Simulation summary

Within SevenNet-l3i5 (machine-learned potential), NaAgO$_{4}$ (space group #10) is found to have a mean atomic volume of 13.4 Å^3/atom.
Ba$_{2}$SbNbTe$_{6}$ (space group #164) was studied in PET-OMAD-S+D3(BJ) (machine-learned potential), where its mean atomic volume equals 31.3 Å^3/atom.
Within PBEsol, ordered Ga$_{0.6}$Al$_{0.4}$As$_{0.4}$Sb$_{0.6}$ (space group #44) is found to have a mean atomic volume of 26.2 Å^3/atom.
Hf3Zr2N5 (space group Immm) (-2% biaxial strain in the (100) plane) was studied in r²SCAN, where its mean atomic volume equals 11.4 Å^3/atom.
L12 Ni$_{3}$Fe was studied in CHGNet 0.3.0 (machine-learned potential), where its mean atomic volume equals 10.9 Å^3/atom. As measured, Ni3Fe (Pm-3m) has a volume of 11.14 Å³/atom (diffraction).
Mg2ZnO3 (space group P-3m1) was studied in revTPSS, where its mean atomic volume equals 9.6 Å^3/atom.
Mg$_{4}$HfSiO$_{8}$ (space group #12) (at a pressure of 12 GPa) was studied in PBE, where its mean atomic volume equals 10.2 Å^3/atom.
Fe7Co (space group Im-3m) was studied in PBEsol, where its mean atomic volume equals 10.9 Å^3/atom.
Within PBEsol, Sc2AlAs3 (space group P-6m2) is found to have a mean atomic volume of 19.8 Å^3/atom.
Within PBEsol, Sc$_{3}$In$_{3}$AlN$_{7}$ (space group #8) (biaxially strained by +1% in the (001) plane) is found to have a mean atomic volume of 11.5 Å^3/atom.
Within PET-OMat-S (machine-learned potential), MnFePd$_{3}$Ni$_{3}$ (space group #115) (biaxially strained by +2% in the (001) plane) is found to have a mean atomic volume of 13.3 Å^3/atom.
Within rev-vdW-DF2, GeSe (space group #194) is found to have a mean atomic volume of 22.9 Å^3/atom. Measurements on GeSe (Pnma) find a volume of 22.91 Å³/atom (diffraction).
TiCo$_{3}$ (space group #139) was studied in EAM (force field), where its mean atomic volume equals 12.6 Å^3/atom. In experiments on TiCo3 (Pm-3m), the volume is 11.38 Å³/atom (diffraction).
Within PET-OMAD-S (machine-learned potential), ordered Hf$_{0.5}$Ti$_{0.5}$O$_{2}$ (space group #119) (+1% uniaxial strain parallel to [001]) is found to have a mean atomic volume of 12.6 Å^3/atom.
Within CHGNet 0.3.0 (machine-learned potential), ZrSi$_{2}$O$_{6}$ (space group #21) (at a pressure of 2 GPa) is found to have a mean atomic volume of 17.2 Å^3/atom.
HfTiVN$_{3}$ (space group #156) (biaxially strained by -0.8% in the (11$\bar{2}$0) plane) was studied in SevenNet-l3i5 (machine-learned potential), where its mean atomic volume equals 9.9 Å^3/atom.